Computed values

CoNiSi4 (R-3m, No. 166), Co(Ni)⁰ defect, 24-atom supercell, elemental reference states by PBEsol -> defect formation energy -0.34 eV
Ge2BiSbTe2Se3 (Cm) by PET-MAD-S 1.6 (machine-learned potential) -> volume 29.8 Å³ per atom
LiF, (001)-cut slab, t ≈ 10 Å, outermost Li atoms replaced with Na by PBEsol -> mean distance to the nearest neighbour 2.002 Å, height between the outermost atoms 8.640 Å, distance from a replaced site to the nearest atom of the rest of the film 2.002 Å
Ba2ZrSnO6 (P4/mmm, No. 123), N(O) defect (next to 2 Zr), 1 out of 24 by LDA -> net spin moment of the cell 1 μB, largest spin moment on one atom 0.603 μB
Mg2ZnO3 (C2/m, No. 12), (100) surface plane, slab thickness = 19.2 Å by PBE -> electron affinity 2.69 eV
Cr2I3Br3, atomically thin sheet by RPBE+U (remark: doubtful) -> mean electron mass 4.74 electron masses
rhombohedral In2O3, (0001) surface plane, slab thickness = 7.3 Å by r2SCAN -> electron affinity 4.64 eV [experiment: In2O3 (Ia-3): electron affinity 4.5 eV]
ZnCdAl4O8 (F-43m, No. 216) by PBE -> density 4.742 g/cm³, mean distance to the nearest neighbour 1.958 Å, lattice constant a 8.337 Å, mean distance from Cd to its 4 nearest neighbours 2.097 Å, mean distance from Zn to its 4 nearest neighbours 2.021 Å
Ba2LaNbO6 (C2/m, No. 12) by r2SCAN -> calculated widest gap near the Fermi level 3.619 eV, calculated gap between filled and empty levels 3.619 eV
Ta3WN4 (Imm2), (100) surface, 4.4 Å film by r2SCAN -> mean distance to the nearest neighbour 2.099 Å, distance between the film's outermost nuclei 2.805 Å, shortest distance between two atoms 2.068 Å
SnGeBiSb3Te8 (Pm, No. 6) by MACE-MPA-0 (machine-learned potential) -> shear modulus (Hill average) 10.03 GPa, Young's modulus (Hill average) 27.59 GPa, highest zone-centre vibration of the computed cell 141.8 cm⁻¹, energy of mixing from Ge2BiSb3Te8 and Sn2BiSb3Te8 in the Pm structure -0.341 meV/atom, Poisson's ratio (Hill average) 0.376, longitudinal speed of sound in a polycrystal 2.746 km/s
In5AlP6 (Pm, No. 6), S(P) defect (site 3 of 6), 1 out of 12 by PBE -> lattice constant a 7.246 Å, lattice constant b 4.175 Å, lattice constant c 10.24 Å, mean distance from the doped site to its 4 nearest neighbours 2.660 Å, change in volume per atom 1.433 %
scheelite ZrGeO4 by PBEsol -> volume 10.4 Å³ per atom [experiment: volume 10.41 Å³/atom (diffraction)]
Ga5P2As3 (I-4m2), neutral Ga vacancy (next to 4 P), 30-atom cell, from the pure elements by MACE-MPA-0 (machine-learned potential) -> defect formation energy 3.09 eV
HfTiS4 (Pc, No. 7) by PBEsol (remark: doubtful) -> mean electron mass 1.23 electron masses
rhombohedral MoS2, Va(S)⁰ defect (site 1 of 2), (0001) biaxial strain ε = +1.5%, 36-atom cell, Mo-rich limit by PBEsol (remark: doubtful: it includes the strain energy of another functional's geometry) -> defect formation energy 1.74 eV